First-principles data

La2InO2 [I4/mmm] by DFT (PBEsol) → mean atomic volume 23.0 Å3/atom
B2 RuAl [Pm3̄m], +1.6% biaxial strain in the (110) plane by HISS+SOC → mean atomic volume 13.3 Å3/atom; vs measured: unstrained RuAl (Pm-3m): volume 13.39 Å³/atom (diffraction)
Mg₃MnN₂O [P4/mmm] by r2SCAN meta-GGA → mean atomic volume 10.9 Å3/atom
Fe₂TeSeS₂ [Pm], at 12 GPa by rMS-RPBEl → mean atomic volume 15.0 Å3/atom
Mg₂GeSiO₆ [Cc] by rigid-ion Morse (force field) (remark: doubtful: this method may have relaxed the cell to another structure than the given one) → mean atomic volume 11.6 Å3/atom
Fe-Rh-In compound FeRh₂In [P4/mmm], spins parallel by DFT (PBEsol) → mean atomic volume 14.7 Å3/atom
Pb3Hg5S8 [P3m1] by DFT (PBEsol) → mean atomic volume 28.4 Å3/atom
AlAsO4 [P21] by HSE06 hybrid DFT → mean atomic volume 15.5 Å3/atom; vs measured: AlAsO4 (P3121): volume 13.68 Å³/atom (diffraction)
cubic K2SiF6 [Fm-3m] by DFT (PBEsol) → mean atomic volume 14.6 Å3/atom; vs measured: volume 14.99 Å³/atom (diffraction)
magnesium lanthanum nickel arsenide (MgLaNi₂As₂) [P3̄m1] by mBEEF → mean atomic volume 16.9 Å3/atom
cadmium tin bromide (CdSnBr₆) [R3̄] by DFT (PBEsol) → mean atomic volume 29.1 Å3/atom
Ni-Cu-Au compound Ni₈CuAu₃ [P6̄m2], at 6 GPa by MACE-MPA-0 (machine-learned potential) → mean atomic volume 12.6 Å3/atom
Co-Pt-Pd-Ni compound Co₃Pt₂PdNi₂ [Pmmm], +2.4% uniaxial strain along [001] by r2SCAN meta-GGA → mean atomic volume 12.7 Å3/atom
InGa₅P₂Sb₄ [P3m1], -0.75% biaxial strain in the (0001) plane by r2SCAN meta-GGA → mean atomic volume 26.6 Å3/atom
lead zirconium oxide (PbZrO₃) [Amm2] by DFT (PBEsol) → mean atomic volume 14.5 Å3/atom; vs measured: volume 14.36 Å³/atom (diffraction)
ScSeCl [Pmmn] by HSE06+D3 → mean atomic volume 25.4 Å3/atom